InGa7Sb8 (F-43m, no. 216) was studied in HSE06, where its calculated band gap with spin-orbit coupling equals 0.37 eV.
CdS (R3m, no. 160) was studied in r²SCAN+rVV10, where its hole mass (in the ab plane) equals 1.0 m_e and its hole mass (along c) equals 1.3 m_e. In experiments on CdS (wurtzite, P63mc), the hole mass is 0.7 m_e (in the basal plane, heavy hole) and the hole mass is 0.81 m_e (along c, B valence band).
K3NpZr2S6 (C2/m, no. 12) was studied in r2SCAN, where its field gradient Vzz (Zr) equals -1.41 ×10²¹ V/m², its field gradient's asymmetry (Zr) equals 0.41, its quadrupole coupling size (Zr) equals 6.01 MHz and its highest NQR line (Zr) equals 1.75 MHz.
Within r2SCAN, BaLa5Sn3 (P63/mcm, no. 193) is found to have a nearest neighbours (La–Sn) of 3.24 Å, a nearest neighbours (Ba–Ba) of 3.52 Å and a nearest neighbours (La–La) of 3.52 Å.
Within r2SCAN, CaPdAu2Ga4 (R-3m, no. 166) is found to have an interband ε2 (0.5 eV) of 47, an interband ε2 (0.75 eV) of 16, an interband ε2 (1 eV) of 27, an interband ε2 (1.25 eV) of 29, an interband ε2 (1.5 eV) of 25 and an interband ε2 (2 eV) of 26.
Within HSE06, Ca3V2O8 (R-3m, no. 166) is found to have a calculated band gap of 5.0 eV. As measured, Ca3V2O8 (R3c) has an optical gap of 3.5 eV (fundamental absorption boundary, optical absorption).
Ca2Zn3Ga4Al (P-4m2) was studied in r2SCAN, where its field gradient Vzz (Ca) equals 1.17 ×10²¹ V/m², its field gradient's asymmetry (Ca) equals 0.07, its quadrupole coupling size (Ca) equals 1.15 MHz, its highest NQR line (Ca) equals 0.247 MHz, its field gradient Vzz (Al) equals -1.32 ×10²¹ V/m² and its field gradient's asymmetry (Al) equals 0.00.
Within r2SCAN, Hf2Zn2In (P4/mbm, no. 127) is found to have a colour CIELAB (L*) of 77, a colour CIELAB (a*) of 2, a colour CIELAB (b*) of 2 and a colour CIELAB (C*) of 3.
TlInF4 (C2/c, no. 15) was studied in r2SCAN, where its mean electron mass equals 0.58 m_e.
NpSi2 (I41/amd, no. 141) was studied in r2SCAN, where its volume equals 19 Å³/atom.
LaPt6Ga4 (P-6m2, no. 187) was studied in r2SCAN, where its interband ε2 (0.5 eV) equals 46, its interband ε2 (0.75 eV) equals 23, its interband ε2 (1 eV) equals 29, its interband ε2 (1.25 eV) equals 25, its interband ε2 (1.5 eV) equals 27 and its interband ε2 (2 eV) equals 21.
Within r2SCAN, BaPt2SnSb (P21/m) is found to have a mean Bader charge (Ba) of 1.31 e, a mean Bader charge (Pt) of -1.07 e, a mean Bader charge (Sn) of 0.51 e and a mean Bader charge (Sb) of 0.33 e.
Within r2SCAN, Hg2OsF8 (P-1, no. 2) is found to have an electron mass (at 12° from a) of 0.81 m_e, an electron mass (at 6° from b) of 1.1 m_e and an electron mass (at 10° from the normal to the ab plane) of 1.1 m_e.
Rb3SiF7 (P4/mbm, no. 127) was studied in r2SCAN, where its volume equals 16 Å³/atom. In the lab, it shows a volume of 16.77 Å³/atom (diffraction).
C18H16Cl2N2O10 (P-1, no. 2) was studied in r²SCAN+rVV10, where its volume equals 10 Å³/atom. In experiments on it, the volume is 10.48 Å³/atom (136 K, diffraction).
Within r²SCAN+rVV10, Fr2CeAg2Te4 (C2/m, no. 12) is found to have an energy above hull of 0.0 meV/atom, a density of 6.70 g/cm³ and a formation energy with spin-orbit coupling of -1.026 eV/atom.